{"formula": "MgH2SO4F2", "sg": "P2_1/c, no. 14", "xc": "DD-r2SCANH", "DD-r²SCANH direct–fundamental gap difference Eg,dir − Eg [eV]": 0.00}
{"formula": "TaBa3NaO6", "sg": "R-3c, no. 167", "xc": "r2SCANh", "volume [Å³/atom]": 17}
{"formula": "CuCaP", "sg": "P6_3/mmc, no. 194", "xc": "HSE06 hybrid DFT", "magnetic moment [Bohr magnetons per atom]": 0.0}
{"formula": "Ir2CaGe2", "sg": "I4/mmm, no. 139", "xc": "r2SCAN meta-GGA", "formation energy from the elements [eV atom⁻¹]": -0.7}
{"formula": "VFeNi6", "sg": "Fm-3m", "xc": "r2SCAN+rVV10", "volume [Å³/atom]": 11}
{"formula": "NbTiLaO6", "sg": "C2, no. 5", "xc": "r2SCAN meta-GGA", "volume [Å³/atom]": 13}
{"formula": "Fe2RbS3", "sg": "Cmcm, no. 63", "measured": "volume = 23.52 Å³/atom (diffraction)", "xc": "r2SCAN+rVV10", "volume [Å³/atom]": 23}
{"formula": "K3AsTe4", "sg": "Pnma", "xc": "HSE06 hybrid DFT", "calculated electronic band gap [eV]": 1.1}
{"formula": "AgMgSc", "sg": "P4/nmm, no. 129", "xc": "r2SCAN meta-GGA", "incompressibility [GPa]": 61}
{"formula": "RbAuI2Br", "sg": "C2/m", "case": "no spin", "xc": "r2SCAN+rVV10", "calculated minimum direct energy gap [eV]": 0.46}
{"formula": "PdCuBa2O4", "sg": "Imma, no. 74", "xc": "r2SCAN meta-GGA", "volume [Å³/atom]": 19}
{"formula": "Li2MgZnAs2", "sg": "P-4m2", "xc": "r2SCAN meta-GGA", "magnetic moment [Bohr magnetons per atom]": 0.0}
{"formula": "PtCs2H2", "sg": "I4/mmm, no. 139", "xc": "r2SCAN+rVV10", "formation energy from the elements [eV atom⁻¹]": -0.4}
{"formula": "LaCaSrI7", "sg": "C2/m, no. 12", "xc": "HSE06 hybrid DFT", "calculated minimum direct energy gap [eV]": 3.38}
{"formula": "InZnLiN2", "sg": "P-4m2, no. 115", "xc": "r2SCAN+rVV10", "ρ_calc [g/cc]": 6.02, "formation energy with respect to competing phases [meV atom⁻¹]": 49, "E_coh [eV atom⁻¹]": 3.37}
{"formula": "Ba5O10H2", "sg": "C2, no. 5", "xc": "r2SCAN meta-GGA", "ρ_calc [g/cc]": 5.24, "formation energy with respect to competing phases [meV atom⁻¹]": 12, "E_coh [eV atom⁻¹]": 4.58}
{"formula": "PtMnO4", "sg": "I4_1md, no. 109", "xc": "DFT (PBEsol)", "ρ_calc [g/cc]": 8.76, "Fermi-level density of states [per eV per atom]": 0.41}
{"formula": "MnZnS2", "sg": "I-42d, no. 122", "xc": "DFT (PBE)", "volume [Å³/atom]": 20}
{"formula": "V4CNH2", "sg": "P2/c, no. 13", "xc": "r2SCAN meta-GGA", "formation energy from the elements [eV atom⁻¹]": -0.7}
{"formula": "FeNa2S2", "sg": "Ibam, no. 72", "xc": "r2SCAN meta-GGA", "volume [Å³/atom]": 20}
{"formula": "GaZnCa", "sg": "P6_3/mmc, no. 194", "xc": "r2SCAN meta-GGA", "incompressibility [GPa]": 50}
{"formula": "PbS (lead monosulfide)", "sg": "Cmcm, no. 63", "measured": "PbS (Fm-3m): formation enthalpy = -100.4 kJ/mol (298 K)", "xc": "r2SCAN meta-GGA", "formation energy from the elements [eV atom⁻¹]": -0.6}
{"formula": "FeAgF5", "sg": "C2/m, no. 12", "xc": "r2SCAN+U", "magnetic moment [Bohr magnetons per atom]": 0.0}
{"formula": "ZnMn3N", "sg": "Pm-3m, no. 221", "xc": "DFT (PBE)", "formation energy from the elements [eV atom⁻¹]": -0.2}
{"formula": "MoMnY2O6", "sg": "P2_1/c, no. 14", "xc": "r2SCAN+U", "calculated electronic band gap [eV]": 1.4}
{"formula": "GaAgSiS4", "sg": "I-4, no. 82", "xc": "HSEsol", "volume [Å³/atom]": 21}
{"formula": "Ge2SiO6", "sg": "C2/m, no. 12", "xc": "r2SCAN+rVV10", "incompressibility [GPa]": 96}
{"formula": "NpCrO6", "sg": "P4_2/m, no. 84", "xc": "DFT (PBEsol)", "formation energy from the elements [eV atom⁻¹]": -2.2}
{"formula": "CrSrBaF6", "sg": "Pmmm, no. 47", "xc": "r2SCAN+U", "magnetic moment [Bohr magnetons per atom]": 0.0}
{"formula": "CsPH2", "sg": "P2_1/m, no. 11", "xc": "G0W0 from r2SCAN, before the exciton", "calculated G0W0 band gap without excitonic effects [eV]": 4.23}
{"formula": "Al5Ni2Hf", "sg": "I4/mmm, no. 139", "xc": "r2SCAN meta-GGA", "modulus of rigidity (G) [GPa]": 94.4, "Young's modulus [GPa]": 230}
{"formula": "AuBaP", "sg": "P6_3/mmc, no. 194", "xc": "r2SCAN meta-GGA", "formation energy from the elements [eV atom⁻¹]": -1.0}